Computed values

DFT (LDA) run on Zn2HgCdS4 (P3m1), (10-10) in-plane biaxial strain of +2% finished: strain-induced change in total energy = 5.975 meV atom⁻¹, average in-plane normal stress (+ tensile, − compressive) = 2.232 GPa
MACE-MPA-0 (machine-learned potential) run on Sc5BN6 (R32) finished: bulk modulus B0 = 155 GPa
DFT-PBE run on Ti3HfSi3Ge (Pm), +1% axial strain in the [001] direction finished: longest Si–neighbour distance in the first coordination sphere = 2.873 angstrom, mean lateral strain ε_lat = -0.281 %
PBE+D3(BJ) run on copper monobromide-IV (remark: doubtful) finished: c = 5.811 angstrom
DFT-r2SCAN run on TaPb2FeO6 (Pmm2) finished: magnetization M = 0.5 μ_B/atom
DFT-PBEsol run on Ga2PAs (P3m1), P3m1 order with 17% unlike pairs finished: formation energy per atom = -0.4 eV atom⁻¹
DFT-PBE run on TlPt2S3 (P-3m1), (0001) in-plane biaxial strain of +1.5% finished: V/N = 24 Å3/atom
DFT-PBEsol run on BiPb2ScO6 (Pmm2), with the lattice vectors of ScPb2NbO6 finished: calculated band gap Eg = 0.1 eV
DFT (LDA) run on GeSb (P4/mmm) finished: V/N = 24 Å3/atom
DFT-r2SCAN run on Gd2O3 (P-4m2) finished: bulk modulus B0 = 111 GPa; vs measured: Gd2O3 (cubic C-type, Ia-3): bulk modulus = 118 GPa (Birch-Murnaghan fit with free pressure derivative 13.9, uncertainty 21 GPa, high-pressure XRD)
PET-OMat-S (machine-learned potential) run on Cu6Na3K3As4 (Cm) finished: formation energy per atom = -0.3 eV atom⁻¹
DFT-PBEsol run on SrPtSb (P-6m2), +0.75% biaxial strain in the (0001) plane finished: V/N = 26 Å3/atom
DFT-r2SCAN run on Na2H8AsPO10 (Pm), at 3 GPa finished: longest O–neighbour distance in the first coordination sphere = 1.799 angstrom, relative volume variation = -6.745 %
DFT-PBEsol run on NbZr2AlO8 (I-4), -3% axial strain in the [001] direction finished: strain-induced change in total energy = 9.721 meV atom⁻¹, stress along the uniaxial loading direction (positive for tension) = -9.763 GPa
DFT-PBE run on Nb4AsP3 (C2), -1% axial strain in the [010] direction finished: unit cell dimension a = 4.789 angstrom, lattice parameter b = 11.38 angstrom, c = 4.789 angstrom, D_calc = 6.864 g cm⁻³, average nearest-neighbour interatomic distance = 2.543 angstrom, shortest Nb–neighbor distance in the first coordination shell = 2.524 angstrom
DFT-PBE run on rock-salt lanthanum monoantimonide (Fm-3m), (001) in-plane biaxial strain of -1% finished: V/N = 34 Å3/atom; vs measured: unstrained LaSb (Fm-3m): volume = 33.93 Å³/atom (diffraction)
mBJ run on ZnSr2P2 (Ibam) finished: mh* (harmonic average over directions) = 0.512 m0
GFN1-xTB (tight binding) run on B3PAs2 (Imm2) finished: mh* (harmonic average over directions) = 0.212 m0
GFN1-xTB (tight binding) run on GaB4N5 (R3m), +2% biaxial strain in the (10-10) plane finished: calculated band gap Eg = 0.3 eV
DFT-PBEsol run on AlGaN2 (P3m1) finished: CBM effective mass = 0.25 m0
MACE-MPA-0 (machine-learned potential) run on Pb2SSe (P4/mmm), +1% axial strain in the [001] direction (remark: without LO-TO splitting) finished: top zone-centre optical mode = 85 cm-1
DFT-PBE run on GaIn5N6 (Cm) finished: V/N = 15 Å3/atom
PW91 run on Ti2HfBa3O9 (Pmm2) (remark: doubtful: it includes the strain energy of another functional's geometry) finished: formation energy per atom = -3.3 eV atom⁻¹
DFT-HSE06 run on GeSSe, 2D slab, biaxially strained in plane by +2% (remark: doubtful) finished: electron affinity = 5.9 eV